1. Te2O3F2 (P-1), +3.6% uniaxial strain along [100], other dimensions held: rev-vdW-DF2 onset of the high-absorption region (α ≥ 10/μm) 3.554 eV, reflectance (589 nm) 16.25 %, real refractive index (589 nm) 2.350, extinction coefficient at 589 nm 0.000, real refractive index (193 nm) 2.074, extinction coefficient at 193 nm 1.394
2. cesium oxide (#58): HSE06@PBE calculated minimum direct band gap 2.546 eV; vs observed: Cs2O (R-3m): smallest direct gap 2.2 eV (powder, 4.2 K, optical absorption)
3. CaSr2B2Se6 (#12), on the lattice of Ba2CaB2Se6: r²SCAN0 calculated Eg 3.28 eV
4. Mg4In4Ge (Cm): r2SCAN meta-GGA calculated density 5.097 g/cm3, mean nearest-neighbor separation 2.963 angstrom, lattice parameter a 13.62 angstrom, b-axis lattice constant 4.256 angstrom, c-axis lattice parameter 9.458 angstrom, angle between the a and c axes of the conventional cell 131.6 °